When Sn2GeTe3 (P3_1) is calculated with DFT (r2SCAN), the maximum directional lattice thermal conductivity at 300 K from the Boltzmann transport equation with r2SCAN is 1.30 W/(m·K).

When MgTeO4 (Cmmm) (temperature: 300, grain: 20) is calculated with DFT (r2SCAN), the maximum directional lattice thermal conductivity at 300 K from the Boltzmann transport equation with r2SCAN is 49.93 W/(m·K), the average LTC at 300 K excluding isotope scattering, from r2SCAN Boltzmann transport calculations is 31.26 W/(m·K), the τ_4ph⁻¹/τ_tot⁻¹ for heat-carrying modes (r2SCAN-BTE, T = 300 K) is 5.0 %, the Λ at κ_cum/κ_L = 0.5 (r2SCAN phonon BTE, 300 K) is 62.8 nm, the aa component of the lattice thermal conductivity tensor at 300 K (BTE with r2SCAN force constants) is 29.94 W/(m·K) and the b-axis lattice thermal conductivity at 300 K from the Boltzmann transport equation with r2SCAN is 11.01 W/(m·K).

When the cesium palladium carbide Cs2PdC2 (P-3m1) (temperature: 300) is calculated with DFT (r2SCAN), the maximum directional lattice thermal conductivity at 300 K from the Boltzmann transport equation with r2SCAN is 11.43 W/(m·K), the average LTC at 300 K excluding isotope scattering, from r2SCAN Boltzmann transport calculations is 4.64 W/(m·K), the τ_4ph⁻¹/τ_tot⁻¹ for heat-carrying modes (r2SCAN-BTE, T = 300 K) is 16.9 %, the Λ at κ_cum/κ_L = 0.5 (r2SCAN phonon BTE, 300 K) is 14.7 nm, the aa component of the lattice thermal conductivity tensor at 300 K (BTE with r2SCAN force constants) is 1.13 W/(m·K) and the b-axis lattice thermal conductivity at 300 K from the Boltzmann transport equation with r2SCAN is 1.13 W/(m·K).

When thortveitite (Sc2Si2O7) (temperature: 300) is calculated with DFT (r2SCAN), the maximum directional lattice thermal conductivity at 300 K from the Boltzmann transport equation with r2SCAN is 10.61 W/(m·K), the average LTC at 300 K excluding isotope scattering, from r2SCAN Boltzmann transport calculations is 9.95 W/(m·K), the τ_4ph⁻¹/τ_tot⁻¹ for heat-carrying modes (r2SCAN-BTE, T = 300 K) is 14.7 %, the Λ at κ_cum/κ_L = 0.5 (r2SCAN phonon BTE, 300 K) is 48.1 nm, the aa component of the lattice thermal conductivity tensor at 300 K (BTE with r2SCAN force constants) is 10.13 W/(m·K) and the b-axis lattice thermal conductivity at 300 K from the Boltzmann transport equation with r2SCAN is 9.11 W/(m·K). In the lab, it shows a thermal conductivity of 9.3 W/(m K) (polycrystal, 295 K, steady-state thermoreflectance).

We ran DFT (r2SCAN) on Ag2HgSiTe4 (Pmn2_1) and found that its maximum directional lattice thermal conductivity at 300 K from the Boltzmann transport equation with r2SCAN is 0.55 W/(m·K).

When Be2B2O5 (Cmc2_1) (temperature: 300) is calculated with DFT (r2SCAN), the maximum directional lattice thermal conductivity at 300 K from the Boltzmann transport equation with r2SCAN is 100.67 W/(m·K), the average LTC at 300 K excluding isotope scattering, from r2SCAN Boltzmann transport calculations is 61.35 W/(m·K), the τ_4ph⁻¹/τ_tot⁻¹ for heat-carrying modes (r2SCAN-BTE, T = 300 K) is 5.0 %, the Λ at κ_cum/κ_L = 0.5 (r2SCAN phonon BTE, 300 K) is 74.4 nm, the aa component of the lattice thermal conductivity tensor at 300 K (BTE with r2SCAN force constants) is 100.67 W/(m·K) and the b-axis lattice thermal conductivity at 300 K from the Boltzmann transport equation with r2SCAN is 47.94 W/(m·K).

When Li2CuVSe4 (P-42m) (temperature: 300) is calculated with DFT (r2SCAN), the maximum directional lattice thermal conductivity at 300 K from the Boltzmann transport equation with r2SCAN is 6.94 W/(m·K), the average LTC at 300 K excluding isotope scattering, from r2SCAN Boltzmann transport calculations is 3.70 W/(m·K), the τ_4ph⁻¹/τ_tot⁻¹ for heat-carrying modes (r2SCAN-BTE, T = 300 K) is 32.9 %, the Λ at κ_cum/κ_L = 0.5 (r2SCAN phonon BTE, 300 K) is 54.0 nm, the aa component of the lattice thermal conductivity tensor at 300 K (BTE with r2SCAN force constants) is 1.98 W/(m·K) and the b-axis lattice thermal conductivity at 300 K from the Boltzmann transport equation with r2SCAN is 1.98 W/(m·K).

We ran r2SCAN+rVV10 on Cs2MgGeTe4 (Fddd) and found that its maximum directional lattice thermal conductivity at 300 K from the Boltzmann transport equation with r2SCAN is 0.64 W/(m·K).

When the strontium mercury arsenide Sr2HgAs2 (Cmc2_1) is calculated with r2SCAN+rVV10, the maximum directional lattice thermal conductivity at 300 K from the Boltzmann transport equation with r2SCAN is 1.55 W/(m·K).

When the indium fluoride InF3 (Cmcm) (temperature: 300) is calculated with DFT (r2SCAN), the maximum directional lattice thermal conductivity at 300 K from the Boltzmann transport equation with r2SCAN is 2.56 W/(m·K), the average LTC at 300 K excluding isotope scattering, from r2SCAN Boltzmann transport calculations is 2.12 W/(m·K), the τ_4ph⁻¹/τ_tot⁻¹ for heat-carrying modes (r2SCAN-BTE, T = 300 K) is 22.5 %, the Λ at κ_cum/κ_L = 0.5 (r2SCAN phonon BTE, 300 K) is 11.2 nm, the aa component of the lattice thermal conductivity tensor at 300 K (BTE with r2SCAN force constants) is 2.07 W/(m·K) and the b-axis lattice thermal conductivity at 300 K from the Boltzmann transport equation with r2SCAN is 1.74 W/(m·K).

When the radium aluminum nitride Ra3AlN3 (P6_3/m) (temperature: 300) is calculated with DFT (r2SCAN) (remark: without scattering by electrons), the maximum directional lattice thermal conductivity at 300 K from the Boltzmann transport equation with r2SCAN is 3.40 W/(m·K), the average LTC at 300 K excluding isotope scattering, from r2SCAN Boltzmann transport calculations is 2.12 W/(m·K), the aa component of the lattice thermal conductivity tensor at 300 K (BTE with r2SCAN force constants) is 1.47 W/(m·K), the b-axis lattice thermal conductivity at 300 K from the Boltzmann transport equation with r2SCAN is 1.47 W/(m·K) and the κ_L along c at 300 K (r2SCAN-BTE) is 3.40 W/(m·K).

When ScOF (P2_1/m) (temperature: 300) is calculated with DFT (r2SCAN), the maximum directional lattice thermal conductivity at 300 K from the Boltzmann transport equation with r2SCAN is 11.79 W/(m·K), the average LTC at 300 K excluding isotope scattering, from r2SCAN Boltzmann transport calculations is 11.08 W/(m·K), the τ_4ph⁻¹/τ_tot⁻¹ for heat-carrying modes (r2SCAN-BTE, T = 300 K) is 5.0 %, the Λ at κ_cum/κ_L = 0.5 (r2SCAN phonon BTE, 300 K) is 23.6 nm, the aa component of the lattice thermal conductivity tensor at 300 K (BTE with r2SCAN force constants) is 10.20 W/(m·K) and the b-axis lattice thermal conductivity at 300 K from the Boltzmann transport equation with r2SCAN is 11.79 W/(m·K).

When InGa3S4 (P63/mmc) is calculated with r2SCAN+rVV10, the maximum directional lattice thermal conductivity at 300 K from the Boltzmann transport equation with r2SCAN is 14.69 W/(m·K).

When normal spinel MgAl2O4 (temperature: 300) is calculated with DFT (r2SCAN), the maximum directional lattice thermal conductivity at 300 K from the Boltzmann transport equation with r2SCAN is 35.82 W/(m·K), the average LTC at 300 K excluding isotope scattering, from r2SCAN Boltzmann transport calculations is 36.27 W/(m·K), the τ_4ph⁻¹/τ_tot⁻¹ for heat-carrying modes (r2SCAN-BTE, T = 300 K) is 2.6 %, the Λ at κ_cum/κ_L = 0.5 (r2SCAN phonon BTE, 300 K) is 87.3 nm, the aa component of the lattice thermal conductivity tensor at 300 K (BTE with r2SCAN force constants) is 35.82 W/(m·K) and the b-axis lattice thermal conductivity at 300 K from the Boltzmann transport equation with r2SCAN is 35.82 W/(m·K). Experimentally, it has a thermal conductivity of 15.1 W/(m K) (spinel, ceramic).

We ran r2SCAN+rVV10 on the potassium barium mercury arsenide KBaHgAs (F-43m) (temperature: 300) and found that its maximum directional lattice thermal conductivity at 300 K from the Boltzmann transport equation with r2SCAN is 0.47 W/(m·K), its average LTC at 300 K excluding isotope scattering, from r2SCAN Boltzmann transport calculations is 0.47 W/(m·K), its τ_4ph⁻¹/τ_tot⁻¹ for heat-carrying modes (r2SCAN-BTE, T = 300 K) is 19.8 %, its Λ at κ_cum/κ_L = 0.5 (r2SCAN phonon BTE, 300 K) is 3.1 nm, its aa component of the lattice thermal conductivity tensor at 300 K (BTE with r2SCAN force constants) is 0.47 W/(m·K) and its b-axis lattice thermal conductivity at 300 K from the Boltzmann transport equation with r2SCAN is 0.47 W/(m·K).

When MgGa2GeN4 (Cmc21) (temperature: 300) is calculated with r2SCAN+rVV10, the maximum directional lattice thermal conductivity at 300 K from the Boltzmann transport equation with r2SCAN is 99.73 W/(m·K), the average LTC at 300 K excluding isotope scattering, from r2SCAN Boltzmann transport calculations is 95.90 W/(m·K), the τ_4ph⁻¹/τ_tot⁻¹ for heat-carrying modes (r2SCAN-BTE, T = 300 K) is 2.5 %, the Λ at κ_cum/κ_L = 0.5 (r2SCAN phonon BTE, 300 K) is 474.0 nm, the aa component of the lattice thermal conductivity tensor at 300 K (BTE with r2SCAN force constants) is 82.88 W/(m·K) and the b-axis lattice thermal conductivity at 300 K from the Boltzmann transport equation with r2SCAN is 83.23 W/(m·K).

We ran DFT (r2SCAN) on MgSi10C10 (R3m) and found that its maximum directional lattice thermal conductivity at 300 K from the Boltzmann transport equation with r2SCAN is 138.60 W/(m·K).

We ran DFT (r2SCAN) on Zn3TeS2 (Cc) and found that its maximum directional lattice thermal conductivity at 300 K from the Boltzmann transport equation with r2SCAN is 14.77 W/(m·K).

We ran DFT (r2SCAN) on the Ba-Mg-Bi compound BaMg2Bi2 (P-3m1) (temperature: 300) and found that its maximum directional lattice thermal conductivity at 300 K from the Boltzmann transport equation with r2SCAN is 6.92 W/(m·K), its average LTC at 300 K excluding isotope scattering, from r2SCAN Boltzmann transport calculations is 6.78 W/(m·K), its τ_4ph⁻¹/τ_tot⁻¹ for heat-carrying modes (r2SCAN-BTE, T = 300 K) is 20.0 %, its Λ at κ_cum/κ_L = 0.5 (r2SCAN phonon BTE, 300 K) is 43.0 nm, its aa component of the lattice thermal conductivity tensor at 300 K (BTE with r2SCAN force constants) is 6.92 W/(m·K) and its b-axis lattice thermal conductivity at 300 K from the Boltzmann transport equation with r2SCAN is 6.92 W/(m·K).

When Ca2HgAsP (Cmc21) (temperature: 300) is calculated with r2SCAN+rVV10, the maximum directional lattice thermal conductivity at 300 K from the Boltzmann transport equation with r2SCAN is 0.86 W/(m·K), the average LTC at 300 K excluding isotope scattering, from r2SCAN Boltzmann transport calculations is 0.70 W/(m·K), the τ_4ph⁻¹/τ_tot⁻¹ for heat-carrying modes (r2SCAN-BTE, T = 300 K) is 20.1 %, the Λ at κ_cum/κ_L = 0.5 (r2SCAN phonon BTE, 300 K) is 1.9 nm, the aa component of the lattice thermal conductivity tensor at 300 K (BTE with r2SCAN force constants) is 0.86 W/(m·K) and the b-axis lattice thermal conductivity at 300 K from the Boltzmann transport equation with r2SCAN is 0.50 W/(m·K).

We ran DFT (r2SCAN) on Ga3AlN4 (P-43m) (temperature: 300) and found that its maximum directional lattice thermal conductivity at 300 K from the Boltzmann transport equation with r2SCAN is 126.66 W/(m·K), its average LTC at 300 K excluding isotope scattering, from r2SCAN Boltzmann transport calculations is 140.48 W/(m·K), its τ_4ph⁻¹/τ_tot⁻¹ for heat-carrying modes (r2SCAN-BTE, T = 300 K) is 2.8 %, its Λ at κ_cum/κ_L = 0.5 (r2SCAN phonon BTE, 300 K) is 371.7 nm, its aa component of the lattice thermal conductivity tensor at 300 K (BTE with r2SCAN force constants) is 126.66 W/(m·K) and its b-axis lattice thermal conductivity at 300 K from the Boltzmann transport equation with r2SCAN is 126.66 W/(m·K).

When LaNiAsO6 (P6_322) (temperature: 300) is calculated with DFT (r2SCAN), the maximum directional lattice thermal conductivity at 300 K from the Boltzmann transport equation with r2SCAN is 15.41 W/(m·K), the average LTC at 300 K excluding isotope scattering, from r2SCAN Boltzmann transport calculations is 14.35 W/(m·K), the τ_4ph⁻¹/τ_tot⁻¹ for heat-carrying modes (r2SCAN-BTE, T = 300 K) is 2.9 %, the Λ at κ_cum/κ_L = 0.5 (r2SCAN phonon BTE, 300 K) is 43.5 nm, the aa component of the lattice thermal conductivity tensor at 300 K (BTE with r2SCAN force constants) is 15.41 W/(m·K) and the b-axis lattice thermal conductivity at 300 K from the Boltzmann transport equation with r2SCAN is 15.41 W/(m·K).

We ran DFT (r2SCAN) on the lithium tantalum oxide LiTaO2 (P6_3/mmc) and found that its maximum directional lattice thermal conductivity at 300 K from the Boltzmann transport equation with r2SCAN is 36.02 W/(m·K).

When the lithium magnesium aluminum sulfide LiMg2AlS4 (I-42m) (temperature: 300) is calculated with DFT (r2SCAN), the maximum directional lattice thermal conductivity at 300 K from the Boltzmann transport equation with r2SCAN is 21.09 W/(m·K), the average LTC at 300 K excluding isotope scattering, from r2SCAN Boltzmann transport calculations is 18.83 W/(m·K), the τ_4ph⁻¹/τ_tot⁻¹ for heat-carrying modes (r2SCAN-BTE, T = 300 K) is 9.5 %, the Λ at κ_cum/κ_L = 0.5 (r2SCAN phonon BTE, 300 K) is 102.4 nm, the aa component of the lattice thermal conductivity tensor at 300 K (BTE with r2SCAN force constants) is 17.08 W/(m·K) and the b-axis lattice thermal conductivity at 300 K from the Boltzmann transport equation with r2SCAN is 17.08 W/(m·K).